Computed values

1. Ag2Nb2S5 (space group P21/m): r²SCAN+rVV10 volume 18.9 Å³ per atom
2. Sn3SiO5 (space group Pnma): r²SCAN+rVV10 volume 16.8 Å³ per atom
3. Sr2ZnCoO4 (space group Pmc21): r²SCAN+U volume 13.7 Å³ per atom
4. InGeO (space group P2/m): r2SCAN volume 19.1 Å³ per atom
5. La5Mn3N8 (space group Pmmm): r2SCAN volume 14.8 Å³ per atom
6. In2Cr2C (space group P-3m1): r2SCAN volume 15.4 Å³ per atom
7. Ti5O8 (space group Cmcm): r²SCAN+U volume 12.0 Å³ per atom
8. Sc2SiBr2 (space group P-3m1): r2SCAN volume 25.4 Å³ per atom
9. AlPO4 (space group P2221): r2SCAN volume 14.3 Å³ per atom [expt.: AlPO4 (P3121): volume = 12.89 Å³/atom (diffraction)]
10. PbMn4As2 (space group R-3m): r2SCAN volume 19.7 Å³ per atom
11. Mn12As3NTe6 (space group Cm): r²SCAN+rVV10 volume 22.8 Å³ per atom
12. InYN2 (space group P-3m1): r2SCAN volume 13.9 Å³ per atom
13. CrCoIrPdPtZn3 (space group P-4m2): r2SCAN volume 13.5 Å³ per atom
14. YB3O6 (space group C2): r²SCAN+rVV10 volume 11.1 Å³ per atom
15. TiCF7 (space group P2): r²SCAN+U+rVV10 volume 13.2 Å³ per atom
16. Sn2ZnSiO5 (space group P2_1): r²SCAN+rVV10 volume 14.9 Å³ per atom